* lithium zinc phosphide (F-43m, cubic), uniaxial [110] strain of +1.5%: HSE06@PBE calculated lowest direct band-gap energy E_dir 2.523 eV
* Mg2ZnO3 (P-6m2, hexagonal), +1% (0001) biaxial strain, out-of-plane dimension fixed: DFT-PBE calculated lowest direct band-gap energy E_dir 2.286 eV
* InGaAlP3 (P3m1, trigonal): DFT-HSE06 calculated lowest direct band-gap energy E_dir 1.644 eV
* boron nitride (P-6m2, hexagonal), strained +1.5% in shear between [1-100] and [0001]: GW (G0W0@PBEsol) calculated lowest direct band-gap energy E_dir 6.109 eV; vs experimental value: BN (hexagonal (layered), P63/mmc): smallest direct gap = 6.42 eV (film, 300 K, photocurrent excitation spectroscopy)